Computed values

Crystal	Space group	Case	Method	Remark	Result	lab value
hafnium mononitride (HfN)	#194	(10-10)-oriented surface, 10.8 Å thick	DFT (r2SCAN)	-	DOS near E_F (about ±0.2 eV) 0.357 states/eV per atom	-
Cr3Si4 (110) surface	#139	10.7 Å thick	mBEEF	-	E_vac − E_F 4.5 eV	-
Zn4STe3	#156	Ga at the Zn position (Ga_{Zn}) (site 4 of 4), 1 in every 16 substituted	DFT (LDA)	doubtful	calculated width of the largest electronic gap close to E_F 0.223 eV	-
BeZn3S4 (100) surface	#121	10.5 Å thick	DFT-PBEsol	-	surface energy σ 1.4 J/m^2	-
LaCoPO	P4/nmm	-	PBEsol+DMFT	-	max. long-lived d moment (PM state) 0.282 μ_B; largest instantaneous d-shell magnetic moment 1.412 μ_B; quasiparticle mass enhancement 1/Z 1.488	-
PtPdNi2	R-3m	-	DFT (r2SCAN)	-	v_L (polycrystal) 4.963 km/s; polycrystalline shear wave velocity 2.632 km/s; elastic Debye temperature θ_D 369.8 K	-
tungsten diphosphide (WP2)	#36	Te at the P position (Te_{P}) (4-fold site), 1 in every 24 substituted	DFT (r2SCAN)	-	DOS near E_F (about ±0.4 eV) 0.171 states/eV per atom	-
LaMn2Al2C	#123	neutral Al on the Mn site (Al_{Mn}), 24-atom supercell, referenced to the pure elements	hybrid DFT (HSE06)	doubtful: it includes the strain energy of another functional's geometry	defect formation energy 0.6 eV	-
NbWAl6	#12	-	DFT-PBEsol	-	DOS near E_F (about ±0.4 eV) 0.386 states/eV per atom	-
Sc4FeGa3	P4/mmm	(110) surface, 9.1 Å film	DFT (r2SCAN)	-	E_vac − E_F 3.8 eV	-
SrCaAu2Ga2 (11-20) surface	#164	9.1 Å thick	hybrid DFT (HSE06)	-	calculated band gap 0.0 eV	-
MgRhZn	I4/mmm	(001) surface, 13.6 Å film	DFT-PBEsol	-	E_vac − E_F 3.9 eV	-
Cd4SiSe6	#9	Te at the Se position (Te_{Se}) (site 2 of 6), 1 in every 24 substituted	DD-r2SCANH	-	calculated width of the largest electronic gap close to E_F 1.885 eV; calculated E_LUMO − E_HOMO 1.885 eV	undoped Cd4SiSe6 (Cc): band gap 1.74 eV (single crystal, direct, photocurrent quantum yield spectra)
Li4CuNBr2	Immm	-	PET-OMAD-S (machine-learned potential)	-	isotropic shear modulus μ (Hill approximation) 20.34 GPa; Hill-averaged Young's modulus 51.75 GPa; ν_VRH 0.272; v_L (polycrystal) 4.474 km/s; polycrystalline shear wave velocity 2.504 km/s; elastic Debye temperature θ_D 323.0 K	-
yttrium nickelate (YNiO3)	#167	neutral Ni on the Y site (Ni_{Y}), cell size N_atoms = 40	HSE12s	doubtful	net spin magnetic moment per cell 5 μ_B; highest spin magnetic moment among all atomic sites 1.841 μ_B	-
CaCuBi	P4/nmm	Sn substituting for Bi, 1 in 8	hybrid DFT (HSE06)	-	energy of substitution 0.3 eV	-
Ag5Cu	#123	-	DFT-PBEsol	-	lowest optical phonon frequency at Γ (imaginary shown as negative) 62.77 cm-1	-
SrZnF5	#15	K at the Sr position (K_{Sr}), 1 in every 4 substituted	hybrid DFT (HSE06)	doubtful: it includes the strain energy of another functional's geometry	energy of substitution 7.6 eV	-
Al2V2O7	C2/c	(001) surface, 9.7 Å film	DFT (r2SCAN)	-	surface energy σ 1.3 J/m^2	-
Pd3In	#221	-	WC	-	DOS near E_F (about ±0.4 eV) 0.773 states/eV per atom	-
CaSnO3	Cmcm	(110) surface, 9.0 Å film	DFT (LDA)	-	VBM depth below vacuum 6.0 eV	CaSnO3 (Pnma): ionisation energy 8.305 eV (film, 12 nm, in situ UPS)
Sr2Pd4PAs3	#115	neutral As vacancy defect (Vac_{As}) (4-fold site), 40-atom supercell, referenced to the pure elements	r2SCAN+SOC	doubtful: it includes the strain energy of another functional's geometry	defect formation energy 0.7 eV	-
U2Co2Al (100) surface	#127	3.5 Å thick	DFT-PBEsol	-	E_vac − E_F 3.5 eV	-
Li2MgZnN2	R3m	neutral Li vacancy (site 1 of 2), 24-atom cell, from the pure elements	DFT (r2SCAN)	-	defect formation energy 2.1 eV	-
Cu2Al (10-10) surface	#164	14.2 Å thick	DFT-PBEsol	doubtful: the cells may differ in a second way, such as a distortion that only some of them made, so their differences needn't come from the stated change	surface energy σ 1.7 J/m^2	-
La3TiAlS7	P63	Sn substituting for Al, 1 in 4	hybrid DFT (HSE06)	-	energy of substitution 2.9 eV	-
NiCuAl3	P3m1	-	EAM (force field)	-	bulk modulus B 88 GPa	-
Si10C9Br	Cm	close pair	SCAN	doubtful: it includes the strain energy of another functional's geometry	energy change ΔE on forming the pair from isolated defects -1.945 eV	-
calcium indium oxide (CaIn2O4)	#63	P at the O position (P_{O}) (next to 2 Ca and 3 In), 1 in every 16 substituted	DD-PBE0	-	calculated E_LUMO − E_HOMO 1.547 eV; net spin magnetic moment per cell 1 μ_B; highest spin magnetic moment among all atomic sites 0.417 μ_B	-
Y2CuSe	Cmcm	(100) surface, 7.7 Å film	vdW-DF3-opt1	-	E_vac − E_F 3.1 eV	-
HfZrCoAs	#11	-	PET-OMat-S (machine-learned potential)	-	ΔE_f -0.8 eV atom⁻¹	-
cubic zinc telluride	-	Ti at the Zn position (Ti_{Zn}), 1 in every 16 substituted	DFT-PBEsol	-	net spin magnetic moment per cell 2 μ_B; highest spin magnetic moment among all atomic sites 1.488 μ_B	-